Compound & Symmetry & Case & Method & Remark & Formation energy [eV/atom] & lab value \\
\hline
IrTiZn₂ & P2₁/m & - & DFT (r2SCAN) & - & -0.51 & - \\
F₆Li₂Nb & P-31m & - & DFT (r2SCAN) & - & -3.20 & - \\
K2Po & Fm-3m & - & DFT-PBEsol & - & -0.87 & - \\
Ag₄Zn & C2/m & - & MACE-MPA-0 (machine-learned potential) & - & -0.02 & - \\
BiSc₃Te₃Y & Amm2 & - & DFT (r2SCAN) & - & -1.24 & - \\
OV₈ & P4₂/mnm & - & DFT (r2SCAN) & - & -0.55 & - \\
ZnCd4S3Se2 & Immm & - & MACE-MPA-0 (machine-learned potential) & - & -0.47 & - \\
In2SSe2 & C2/m & - & r2SCAN+D3(BJ) & - & -0.69 & - \\
RbLiH2Br4 & I222 & - & PET-MAD-S 1.6 (machine-learned potential) & - & -1.15 & - \\
Ag₂Cu₇ & C2/m & - & DFT-PBEsol & - & 0.06 & - \\
At₂Cd & R-3m & ultrathin sheet, 1 layer & rVV10 & - & -0.49 & - \\
barium pyroselenite & C2/c & ultrathin sheet, 1 layer & r2SCAN+rVV10 & doubtful: it includes the strain energy of another functional's geometry & -1.56 & - \\
NOZr₄ & I4₁md & - & DFT-PBEsol & - & -1.66 & - \\
BiIn₃Te₄ & I4/mmm & - & PET-MAD-S 1.6 (machine-learned potential) & - & -0.35 & - \\
ClHgTl & P4/nmm & - & WC & doubtful: it includes the strain energy of another functional's geometry & -0.58 & - \\
CuY₃Zn₂ & P4/mmm & - & DFT (LDA) & doubtful: it includes the strain energy of another functional's geometry & -0.29 & - \\
CoF₆MgNa₂ & R3 & - & hybrid DFT (HSE06) & - & -3.02 & - \\
L12 Pt₃Sn & Pm-3m & - & hybrid DFT (HSE06) & doubtful: it includes the strain energy of another functional's geometry & -0.55 & formation enthalpy -200 kJ/mol (give or take 0.022, at 298 K, by direct calorimetry) \\
Cu₂MoPt₃ & P4/mmm & - & optB88-vdW & doubtful: it includes the strain energy of another functional's geometry & -0.22 & - \\
GaLiPtZr & F-43m & - & DFT-PBEsol & - & -0.87 & - \\
CuAlTe2 & Pm & - & PET-MAD-S 1.6+D3(BJ) (machine-learned potential) & - & -0.35 & - \\
CoFePd₄Pt₃ & Cm & - & hybrid DFT (HSE06) & doubtful: it includes the strain energy of another functional's geometry & -0.29 & - \\
AuIrNb₆ & Pm-3 & - & hybrid DFT (HSE06) & - & -0.33 & - \\
Sc6CuTe2 & P-62m & - & rMS-RPBEl & - & -0.65 & - \\
AlCo₃Zr₂ & P6₃/mmc & - & hybrid DFT (HSE06) & doubtful: it includes the strain energy of another functional's geometry & -0.11 & - \\
IrNiSrZn & R3m & - & DFT-PBEsol & - & -0.19 & - \\
AtBaH & P4/nmm & - & PET-MAD-S 1.6 (machine-learned potential) & - & -1.37 & - \\
SrCa3Zn2 & P4/mmm & - & DFT-PBEsol & - & -0.13 & - \\
Cd₄MgTe₅ & R3m & - & DFT-PBEsol & - & -0.47 & - \\
Cu₄HgSe₆Sn₂Te₂Zn & Cm & - & DFT (r2SCAN) & - & -0.35 & - \\
Bi₂GaHf₃Zr₃ & P-62m & - & DFT (r2SCAN) & - & -0.48 & - \\
TaVMo2S6Se2 & Pm & - & r2SCAN+D3(BJ) & - & -1.04 & - \\